{"formula": "RbLiS", "sg": "#129", "xc": "PET-OMAD-S (machine-learned potential)", "arithmetic mean of the Voigt and Reuss shear moduli [GPa]": 17.54, "isotropic Young's modulus in the Voigt–Reuss–Hill (VRH) scheme [GPa]": 43.01, "elastic stiffness c11 [GPa]": 57.21, "elastic stiffness c12 [GPa]": 8.94, "elastic stiffness c13 [GPa]": 16.67, "elastic stiffness c33 [GPa]": 38.48}
{"formula": "TaC2", "sg": "P6/mmm", "xc": "DFT (PBEsol)", "ρ_calc [g/cm³]": 12.71, "mean NN distance [Å]": 2.024, "cell parameter a [Å]": 3.190, "unit-cell parameter c [Å]": 3.037, "mean bond length between the C site and its 3 nearest neighbours [Å]": 1.842}
{"formula": "TaHfC2", "sg": "P-3m1", "xc": "DFT (PBEsol)", "bulk modulus B0 [GPa]": 269}
{"formula": "ZrTaC2", "sg": "#123", "xc": "DFT-LDA", "D(E) averaged from about 0.2 eV below to about 0.2 eV above EF [states/eV per atom]": 0.281, "average vF [10⁵ m/s]": 7.418}
{"formula": "MgBe2N2", "sg": "#164", "case": "at 4.5 GPa", "xc": "HSE06@PBE", "calculated minimum direct band gap [eV]": 6.796}
{"formula": "AgInTe2", "sg": "#122", "xc": "DFT (PBEsol)", "elastic stiffness c44 [GPa]": 20.06, "Poisson's ratio (Voigt–Reuss–Hill average)": 0.354, "longitudinal sound velocity vl (polycrystalline) [km/s]": 3.253, "transverse sound velocity vt of the polycrystalline aggregate [km/s]": 1.547, "ΘD (elastic) [K]": 161.6, "expt.": "longitudinal speed of sound 3.12 km/s (at room temperature, by ultrasonic pulse-echo, on a polycrystal), transverse speed of sound 1.504 km/s (polycrystal, 295 K, ultrasonic pulse-echo), Debye temperature 156 K (calorimetric, low-temperature heat capacity)"}
{"formula": "CuAu-ordered InGaP2", "sg": "P-4m2", "case": "+2% biaxial strain in the (001) plane", "xc": "DFT (PBE)", "electron band mass [m₀]": 0.08, "expt.": "InGaP2 (alloy, F-43m): electron mass 0.092 m_e (film, optically detected cyclotron resonance)"}
{"formula": "vacancy-ordered double perovskite Cs2TeI6", "case": "at 0.5 GPa", "xc": "DFT-LDA", "remark": "without LO-TO splitting", "highest phonon wavenumber at q = 0 (without LO–TO splitting) [1/cm]": 173}
{"formula": "L12 ScAl3", "case": "at 10 GPa", "xc": "DFT-LDA", "mean atomic volume [Å³ per atom]": 14.9}
{"formula": "TiVC2", "sg": "P4/mmm", "xc": "DFT (PBEsol)", "ρ_calc [g/cm³]": 5.494, "mean NN distance [Å]": 2.094, "cell parameter a [Å]": 2.978, "unit-cell parameter c [Å]": 4.188, "mean bond length between the V site and its 6 nearest neighbours [Å]": 2.102}
{"formula": "Hf2NbC2N", "sg": "#156", "xc": "DFT (PBEsol)", "E_form [eV per atom]": -1.15}
{"formula": "HfNi2", "sg": "#227", "case": "on the lattice of HfW2", "xc": "DFT (PBE)", "remark": "doubtful", "D(E) averaged from about 0.2 eV below to about 0.2 eV above EF [states/eV per atom]": 0.745}
{"formula": "antiperovskite La3AlN", "sg": "Pm-3m", "case": "on the lattice of La3InN", "xc": "r2SCAN meta-GGA", "Poisson's ratio (Voigt–Reuss–Hill average)": 0.221, "longitudinal sound velocity vl (polycrystalline) [km/s]": 4.650, "transverse sound velocity vt of the polycrystalline aggregate [km/s]": 2.782, "ΘD (elastic) [K]": 305.0}
{"formula": "half-Heusler YPtSb", "xc": "DFT (PBEsol)", "lowest zone-center optical phonon frequency (negative if imaginary) [1/cm]": 132.3, "average lattice thermal conductivity at room temperature [W/m-K]": 5.302, "mean phonon thermal conductivity κph at room temperature, excluding phonon-isotope scattering [W/m-K]": 5.324}
{"formula": "WGeSi", "sg": "#107", "xc": "r2SCAN meta-GGA", "mean atomic volume [Å³ per atom]": 14.2}
{"formula": "GaBPSb", "sg": "#156", "case": "at 6 GPa", "xc": "PET-OMAD-S (machine-learned potential)", "mean atomic volume [Å³ per atom]": 17.8}